Calculated properties

Al4GaN5 [I4/m, no. 87], uniaxially strained by -3% along [100] / mTASK / computed smallest direct gap: 5.927 eV
C23H25NO4 [P-1, no. 2] / optB88-vdW (remark: doubtful: the cell isn't fully relaxed) / computed smallest direct gap: 1.821 eV
β-Zn2V2O7 [C2/m], -1.5% biaxial strain in the (001) plane / HSEsol / computed smallest direct gap: 4.055 eV
CsYHgSe3 [Cmcm], +1.5% uniaxial strain along [010], other dimensions held / M08-HX / computed smallest direct gap: 4.538 eV; vs experiment: unstrained CsYHgSe3 (Cmcm): band gap 2.54 eV (single crystal, (001) face, single-crystal optical absorption)
Sb2Se2Te [R-3m] / B3LYP+SOC / computed smallest direct gap: 0.991 eV
Y4GaAlN6 [C2/m], on the lattice of Y4GaScN6 / MS2 / computed smallest direct gap: 1.725 eV
Sn3Ge3Se5Te [P4mm], +1.6% biaxial strain in the (001) plane / hybrid DFT (HSE06) / computed smallest direct gap: 0.607 eV / energy relative to the unstrained structure: 5.229 meV per atom / mean biaxial stress (tension positive): 2.036 GPa
Hg4CdZnS2Se4 [Cm, no. 8] / DFT (r2SCAN) (remark: doubtful: the gap is so narrow that the bands may be crossed or inverted) / computed smallest direct gap: 0.130 eV